Calculated properties

According to DFT (LDA), SnSi3Ge4 (space group P-43m) (biaxial ε∥ = -1.5%, (111) plane) has a theoretical band gap Eg of 0.26 eV. At the hybrid DFT (HSE06) level, H2GeMoO6 (space group R-3) shows a theoretical band gap Eg of 2.63 eV. According to PBEsol0, Cd2HgS3 (space group P3m1) (+2% biaxial strain in the (0001) plane, other dimensions held) has a theoretical band gap Eg of 1.79 eV. At the LAK level, WTi3Si4 (space group Pmm2) (P = 8 GPa) shows a theoretical band gap Eg of 0.00 eV. At the DFT (PBEsol) level, LaLuAl2O6 (space group P4/nbm) (lattice fixed to that of LaBiAl2O6) shows a theoretical band gap Eg of 3.45 eV. At the DFT (PBE) level, SnZr2CGe2 (space group I-4m2) shows a theoretical band gap Eg of 0.00 eV. At the hybrid DFT (HSE06) level, cubic PbHfO3 (space group Pm-3m) (started as Pm-3m) shows a theoretical band gap Eg of 3.53 eV. As measured, PbHfO3 (perovskite, Pbam) has a band gap of 3.4 eV (optical measurement). According to DFT (PBE), Ag (space group Fm-3m) (+3.6% [110] uniaxial strain, lateral dimensions fixed) has a theoretical band gap Eg of 0.00 eV. In experiments on unstrained Ag (Fm-3m), the band gap is 0 eV (a metal, no gap). At the PBE+D3(BJ) level, Al2B4N5As (space group P3m1) (at 3 GPa) shows a theoretical band gap Eg of 0.00 eV. According to PBE0@PBE, Zn2SSe (space group P63mc) has a theoretical band gap Eg of 3.12 eV. At the DFT (PBEsol) level, TaTiV2O8 (space group Cm) (-2% biaxial strain in the (001) plane) shows a theoretical band gap Eg of 0.00 eV. At the r2SCAN+D4 level, Sb2Se3 (space group C2/m) shows a theoretical band gap Eg of 0.39 eV. Measurements on Sb2Se3 (Pnma) find a band gap of 1.2 eV (300 K). According to DFT (r2SCAN), a 2D sheet of Sb2SeTe2 has a theoretical band gap Eg of 0.95 eV. At the DFT (PBE) level, NaLaHf2O6 (space group Amm2) shows a theoretical band gap Eg of 3.72 eV. At the TPSS level, CuMnO2 (space group P-1) (biaxial ε∥ = +2.4%, (100) plane) shows a theoretical band gap Eg of 0.81 eV. At the AM05 level, HfTi3N4 (space group Cmmm) shows a theoretical band gap Eg of 0.00 eV. At the DFT (PBE) level, AuInPtSn (space group F-43m) shows a theoretical band gap Eg of 0.00 eV. At the DFT (PBE) level, 10H-SiC (space group P3m1) (ε_[1-100] = +3.6%, uniaxial) shows a theoretical band gap Eg of 1.75 eV. Experimentally, unstrained SiC (6H, P63mc) has a band gap of 3.0 eV (UV-Vis-NIR transmission). At the DFT (PBE) level, Ba2ZrTiO6 (space group P4/mmm) shows a theoretical band gap Eg of 2.29 eV. Experimentally, Ba2ZrTiO6 (alloy, Pm-3m) has a band gap of 3.3 eV (diffuse reflectance). At the DFT (PBEsol) level, HgPb2Sn (space group Cm) (P = 6 GPa) shows a theoretical band gap Eg of 0.00 eV. According to hybrid DFT (HSE06), Ag5PS4Cl2 (space group Amm2) has a theoretical band gap Eg of 2.54 eV. In experiments on it, the band gap is 2.71 eV (powder, UV-vis-NIR diffuse reflectance). At the DFT (r2SCAN) level, InGaPSb (space group R3m) (ε_[11-20] = +3%, uniaxial) shows a theoretical band gap Eg of 0.00 eV. At the LAK level, ZrTaCSi (space group R3m) (P = 3 GPa) shows a theoretical band gap Eg of 0.00 eV. According to DFT (LDA), Sc2AlN3 (space group I4/mmm) (biaxially strained by +2.4% in the (110) plane, cell otherwise fixed) (remark: doubtful: the gap is so narrow that the bands may be crossed or inverted) has a theoretical band gap Eg of 0.14 eV. At the WC level, Zr2Ir (space group I4/mcm) (biaxial ε∥ = +1%, (001) plane) shows a theoretical band gap Eg of 0.00 eV. Experimentally, unstrained Zr2Ir (I4/mcm) has a band gap of 0 eV (a metal, no gap). At the HSE06@PBE level, Mg3Cd3S5Se (space group P3m1) ([1-100], [11-20] shear strain component = +6.75%) shows a theoretical band gap Eg of 2.39 eV. At the DFT (PBEsol) level, GeSn2N4 (space group P21/m) (ε_[001] = -1%, uniaxial) shows a theoretical band gap Eg of 0.57 eV. At the PBE0 level, 2H-SnS2 ([1-100], [0001] shear strain component = +5.4%) shows a theoretical band gap Eg of 2.78 eV. Measurements on unstrained SnS2 (P-3m1) find a band gap of 2.31 eV. According to LAK, ScTaO4 (space group I-4m2) has a theoretical band gap Eg of 3.37 eV. According to HSE06@PBE, tetragonal LaOF (ε_[110] = -1.2%, uniaxial) has a theoretical band gap Eg of 6.91 eV. According to PBE+D3(BJ), Zn5Se4Te (space group I-4m2) (biaxial ε∥ = -1%, (100) plane) has a theoretical band gap Eg of 1.01 eV. At the DFT (PBEsol) level, Li7Sn2 (space group Cmmm) (+1.5% [010] uniaxial strain, lateral dimensions fixed) shows a theoretical band gap Eg of 0.00 eV.